[r2SCAN+rVV10] orthorhombic vanadium monoantimonide (VSb) (Cmcm): volume = 20.8 Å³/atom
[r2SCAN meta-GGA] rhombohedral boron subarsenide (B6As) (R-3m): volume = 9.2 Å³/atom
[r2SCAN meta-GGA] Zr2SiO6 (C2/c): volume = 10.4 Å³/atom
[r2SCAN+rVV10] monoclinic Bi3GaSe6 (C2/m): volume = 28.9 Å³/atom
[r2SCAN meta-GGA] orthorhombic CaSn2Se4F2 (Aea2): volume = 22.8 Å³/atom
[r2SCAN meta-GGA] Y3Ge (Cmcm): volume = 28.6 Å³/atom
[r2SCAN meta-GGA] orthorhombic InAl3N4 (Pna2_1): volume = 11.5 Å³/atom
[r2SCAN meta-GGA] cubic Ti4Mn (P2_13): volume = 16.7 Å³/atom
[r2SCAN meta-GGA] trigonal Ga2Ge7 (P31m): volume = 23.0 Å³/atom
[r2SCAN meta-GGA] orthorhombic AlSi (Pmma): volume = 18.1 Å³/atom
[r2SCAN meta-GGA] monoclinic Mo4Ir5Ge (P2_1): volume = 15.0 Å³/atom
[r2SCAN meta-GGA] HfFeCu2 (Fm-3m): volume = 14.3 Å³/atom
[r2SCAN meta-GGA] orthorhombic VAu2N (Imm2): volume = 13.1 Å³/atom
[r2SCAN meta-GGA] SrTa3O4 (C2/m): volume = 14.8 Å³/atom
[r2SCAN meta-GGA] orthorhombic Hf5Nb3 (Immm): volume = 20.7 Å³/atom
[r2SCAN+rVV10] orthorhombic germanium(IV) selenide (GeSe2) (Pna2_1): volume = 26.7 Å³/atom
[r2SCAN+U] cubic Fe3RuO6 (Ia-3): volume = 10.6 Å³/atom
[r2SCAN meta-GGA] Lu3CdN (Pm-3m): volume = 20.4 Å³/atom
[HSE06+D3] Mg3SbP (Pba2): volume = 23.9 Å³/atom
[r2SCAN+rVV10] orthorhombic Ge2Te (Cmcm): volume = 27.8 Å³/atom
[r2SCAN meta-GGA] trigonal LiTi2VS4 (P-3m1): volume = 15.8 Å³/atom
[r2SCAN+U] rhombohedral BaNiInO4 (R-3): volume = 13.2 Å³/atom
[r2SCAN+U] monoclinic Cu2Co5O8 (P2/m): volume = 10.4 Å³/atom
[r2SCAN+rVV10] KInTe2 (I4/mcm): volume = 33.9 Å³/atom; vs measured: volume = 33.78 Å³/atom (296 K, diffraction)